Q: What does r2SCAN+U give for Lu3BiMo2O12 (P2_1/c)?
A: The volume is 12 Å³/atom.

Q: What does r2SCAN+U give for Sr2WO5 (P212121)?
A: The volume is 14 Å³/atom.

Task: estimate the r2SCAN+U result for Mg4NiO5 (R-3m).
Answer: volume 9 Å³/atom

Task: estimate the MS2 result for ZrSnO3 (R-3).
Answer: volume 18 Å³/atom

Q: What does r2SCAN meta-GGA give for Na2YScSe4 (R-3m)?
A: The volume is 24 Å³/atom.

Task: estimate the r2SCAN0 result for Cs4Re2O9 (P4/n).
Answer: volume 28 Å³/atom

Q: What does r2SCAN meta-GGA give for Ti6MnFe14Si7 (R-3)?
A: The volume is 11 Å³/atom.

When (H3O)NO3 (Pna21) is measured, the volume is 9.20 Å³/atom (diffraction).
Q: What does r2SCAN+rVV10 give for (H3O)NO3 (R3c)?
A: The volume is 9 Å³/atom.

Q: What does r2SCAN meta-GGA give for RbTe2O6 (P6_3mc)?
A: The volume is 15 Å³/atom.

Q: What does r2SCAN meta-GGA give for TaNiGe (Pnma)?
A: The volume is 14 Å³/atom.

Task: estimate the GGA-PBEsol result for ScNiZnSn (F-43m).
Answer: volume 16 Å³/atom

Q: What does r2SCAN+rVV10 give for ordered In0.8Al0.2N (Cmc2_1)?
A: The volume is 14 Å³/atom.

Task: estimate the r2SCAN+U result for MnFeO2 (P-4m2).
Answer: volume 13 Å³/atom

Task: estimate the r2SCAN+rVV10 result for K3In13As10 (R3m).
Answer: volume 29 Å³/atom

Task: estimate the r2SCAN meta-GGA result for Zr6TaSbO17 (Ima2).
Answer: volume 11 Å³/atom

Experiment gives OsSi (P213) a volume of 13.22 Å³/atom (diffraction).
Task: estimate the HSE06+D3 result for OsSi (F-43m).
Answer: volume 18 Å³/atom

Task: estimate the r2SCAN+rVV10 result for WP6F18 (R-3).
Answer: volume 14 Å³/atom

Task: estimate the vdW-DF-cx result for HfNb2S9 (P21/m).
Answer: volume 18 Å³/atom

Task: estimate the GGA-PBEsol result for Sc2Ga5O10 (R-3m).
Answer: volume 11 Å³/atom

Task: estimate the r2SCAN+rVV10 result for SnGeTeSe (R3m).
Answer: volume 28 Å³/atom

Task: estimate the vdW-DF-cx result for Na2LuS2 (P-3m1).
Answer: volume 26 Å³/atom

Q: What does r2SCAN+rVV10 give for Sr3LaBi3 (P2_13)?
A: The volume is 36 Å³/atom.

Q: What does r2SCAN+rVV10 give for Ag2In2Te3Se (C2)?
A: The volume is 32 Å³/atom.

Q: What does r2SCAN meta-GGA give for AcSeS (Pnma)?
A: The volume is 27 Å³/atom.

Q: What does r2SCAN meta-GGA give for Bi2O2Te (C2/m)?
A: The volume is 23 Å³/atom.

Q: What does r2SCAN+rVV10 give for K8CdZn7As8 (P-6m2)?
A: The volume is 26 Å³/atom.

Task: estimate the HSE06 hybrid DFT result for Be7C2N2 (P-4m2).
Answer: volume 7 Å³/atom

Task: estimate the r2SCAN meta-GGA result for TlBaLaSc2S6 (Cc).
Answer: volume 25 Å³/atom

Task: estimate the r2SCAN meta-GGA result for BaCeAs2 (Fd-3m).
Answer: volume 31 Å³/atom

Task: estimate the r2SCAN meta-GGA result for SrCa2PbSe3S (P4/mmm).
Answer: volume 28 Å³/atom

Q: What does r2SCAN+rVV10 give for MgGaTeIBr (R3m)?
A: The volume is 31 Å³/atom.

Task: estimate the r2SCAN meta-GGA result for Tl3VO4 (P6_3).
Answer: volume 21 Å³/atom